First-principles data

Fe3Pd4Ni (space group No. 139) / BEEF-vdW / total magnetic moment per atom: 1.4 μB per atom
Zr2Ti6Si7Ge (space group Cm), neutral Ti vacancy (site 5 of 5), 32-atom cell / HSE / DOS within ~0.4 eV of E_F: 0.345 states/eV per atom
In2GeSTe2 (space group No. 107), O-on-S substitution, sublattice concentration 1/5 / GGA-PBEsol / cell length a: 4.165 Å / c-axis length: 17.70 Å / mean dopant-site bond length (CN = 6): 2.730 Å / relative change in volume per atom: -0.624 %
Sc2SbSe (space group No. 62) / SevenNet-0 (machine-learned potential) / average volume per atom: 24 Å3/atom
betaII-lithium manganese orthosilicate, Bi-on-Mn substitution, sublattice concentration 1/4 / RS-DDH (remark: doubtful) / calculated widest band gap in the vicinity of the Fermi level: 2.936 eV
HfZr3VN5 (space group No. 107), (110) facet, 6.7 Å thick / GGA-PBEsol (remark: not the ground state) / DOS within ~0.2 eV of E_F: 0.420 states/eV per atom / electron spin polarization in an energy window around E_F: -1.41 % / maximum atom-resolved spin moment: 0.958 Bohr magnetons
MoP (molybdenum monophosphide) (space group No. 156), Na-on-Mo substitution, sublattice concentration 1/18 / r2SCAN+SOC / DOS within ~0.4 eV of E_F: 0.374 states/eV per atom
IrNiGe2 (space group Pmc21) / AM05 / DOS within ~0.4 eV of E_F: 0.330 states/eV per atom
ordered Ga0.5Al0.5P0.875As0.125 (space group No. 1), neutral H at an interstitial site, cell size N_atoms = 32 / HSE (remark: doubtful) / net magnetic moment of the simulation cell (spin only): 0.000 Bohr magnetons / maximum atom-resolved spin moment: 0.000 Bohr magnetons
Co3PdNi2 (space group No. 123) / GGA-PBEsol / C13: 174.5 GPa / C33: 310.5 GPa / C44: 149.1 GPa / maximum atom-resolved spin moment: 1.762 Bohr magnetons / VRH Poisson's ratio: 0.292 / polycrystalline P-wave velocity: 6.140 km s⁻¹
Sc2Ni6Si, (100) film, about 8 Å thick (on the ordered crystal's own axes), with Pt for the outermost Ni / GAM / work function: 4.4 eV
CoPd2 (space group No. 12), (001) facet, 17.8 Å thick / MEAM (force field) / specific surface energy: 1.7 J m-2
Fe2Co3, (0001) film, about 10 Å thick ({111} on the underlying cubic axes) / HISS (remark: not the ground state; doubtful) / work function: 4.9 eV
ordered Mg0.5Zn0.5Al2O4 (space group No. 38) / SevenNet-0+D3(BJ) (machine-learned potential) / average volume per atom: 9 Å3/atom
Y2Pt (space group Pnma), Ag substituting for Pt, 1 in 8 / HSE / substitution energy E_sub: 2.5 eV
Cs2NaTiF6 (space group No. 225), (110) facet, 12.3 Å thick / HISS / maximum atom-resolved spin moment: 0.784 Bohr magnetons
ordered Hf0.5Zr0.5S1.25Te0.75 (space group No. 1), neutral Te vacancy (site 3 of 3), cell size N_atoms = 24 / rVV10 (remark: doubtful: it relaxed to a cell whose proportions differ from the given one's by over 8%) / DOS within ~0.4 eV of E_F: 0.344 states/eV per atom
AgNiO2 (silver nickel oxide) (space group No. 12), (100) facet, 15.6 Å thick / HSE (remark: doubtful: this k-mesh is coarse for a metal) / IP: 6.1 eV
Mg2Ge (dimagnesium germanide) (space group No. 129), Al-on-Mg substitution (12-fold site), sublattice concentration 1/16 / r²SCAN / DOS within ~0.4 eV of E_F: 0.227 states/eV per atom
Cr4AlB6 (space group Cmmm) / r²SCAN / DOS within ~0.4 eV of E_F: 0.439 states/eV per atom
Sr2CuSi2O7 (space group P-421m) / r2SCAN-L / total magnetic moment per atom: 0.1 μB per atom
ordered Hg0.5Zn0.5Se0.25Te0.75 (space group No. 115), Sb-on-Zn substitution, sublattice concentration 1/8 / HSE (remark: doubtful: it includes the strain energy of another functional's geometry) / substitution energy E_sub: 2.8 eV
Pd2Au3Sn2 (space group No. 12), (100) facet, 4.6 Å thick / GGA-PBEsol / specific surface energy: 1.2 J m-2
NiRe2O8 (nickel(II) perrhenate) (space group No. 164), neutral Re vacancy, cell size N_atoms = 33 / r2SCAN+rVV10 / mean outward NN displacement Δr around the defect: -0.812 Å / displacement d_max of the most displaced host atom: 2.283 Å
Pb2CdSTe2 (space group No. 164) / r²SCAN / calculated direct band gap: 1.113 eV
Mg14YSn (space group P-6m2) / TPSS / DOS within ~0.4 eV of E_F: 0.518 states/eV per atom
rutile SnO2 (space group P42/mnm), (101) surface, 10.7 Å film / PBEsol+D3(BJ) / IP: 7.0 eV [expt.: SnO2 (rutile, P42/mnm): ionisation energy 8.5 eV]
Ba2MgAl2As4 (space group No. 12), (010) facet, 6.1 Å thick / r²SCAN / average distance from each atom to its closest neighbor: 2.619 Å / extent of the slab's atomic coordinates along the surface normal: 4.373 Å / minimum interatomic distance: 2.296 Å
Cd2ZnS2Se (space group No. 146) / GGA-PBEsol / calculated widest band gap in the vicinity of the Fermi level: 0.860 eV / calculated HOMO-LUMO gap: 0.860 eV
Ta3Mo2 (space group No. 166), neutral Mo vacancy, cell size N_atoms = 35 / r²SCAN / mean outward NN displacement Δr around the defect: -0.065 Å / displacement d_max of the most displaced host atom: 0.120 Å
ScV4Ru5 (space group No. 123), (101) facet, 11.8 Å thick / HSE / calculated band-gap energy: 0.0 eV
mitrofanovite Pt3Te4 (space group No. 166) / optB88-vdW / DOS within ~0.4 eV of E_F: 0.348 states/eV per atom